1. K3Au4 [Immm]: r²SCAN atomic volume 30.6 A^3/atom
2. Sc16RhAl47 [I4/mmm]: r²SCAN atomic volume 17.0 A^3/atom
3. Ca2LaFe2GaO8 [#6]: HSE atomic volume 12.2 A^3/atom
4. RhIr7 [Fm-3m]: r²SCAN atomic volume 14.2 A^3/atom
5. La7InNb24O72 [#1]: r²SCAN atomic volume 13.9 A^3/atom
6. Ba2CuO3 [Immm]: r2SCAN+rVV10 atomic volume 16.8 A^3/atom
7. HfAsTe [#71]: r2SCAN+rVV10 atomic volume 22.2 A^3/atom
8. Tb2NiRh2 [#64]: r²SCAN atomic volume 18.8 A^3/atom
9. Ca5Ge2As6 [#55]: r²SCAN atomic volume 24.3 A^3/atom
10. Zn2TeO5 [#15]: r2SCAN+rVV10 atomic volume 11.1 A^3/atom
11. Mg2Ag5Sn [#55]: MS2 atomic volume 18.1 A^3/atom
12. Mg2IrAl [F-43m]: r²SCAN atomic volume 15.6 A^3/atom
13. Zr4SiAs [#26]: r²SCAN atomic volume 19.9 A^3/atom
14. W54O [#115], without spin polarization: r²SCAN atomic volume 15.8 A^3/atom
15. NbCrSi [#189]: r²SCAN atomic volume 14.7 A^3/atom
16. EuNiN [#131]: r²SCAN atomic volume 15.6 A^3/atom
17. InSn6Te8 [#148]: r2SCAN+rVV10 atomic volume 34.1 A^3/atom
18. RuIr2Si2 [#187]: r²SCAN atomic volume 14.8 A^3/atom
19. Mg2In2Se5 [#164]: r2SCAN+rVV10 atomic volume 25.6 A^3/atom
20. Pd5Ga2Si [#55]: r²SCAN atomic volume 14.5 A^3/atom
21. Sr2Au6Si3 [#167]: r²SCAN atomic volume 19.7 A^3/atom
22. TiHg [#123]: r²SCAN atomic volume 18.6 A^3/atom [experiment: volume = 18.29 Å³/atom (diffraction)]
23. Th4C2O [C2/m]: r²SCAN atomic volume 20.7 A^3/atom
24. Mg8Hg7PbSi16As32 [#82]: r2SCANh atomic volume 23.8 A^3/atom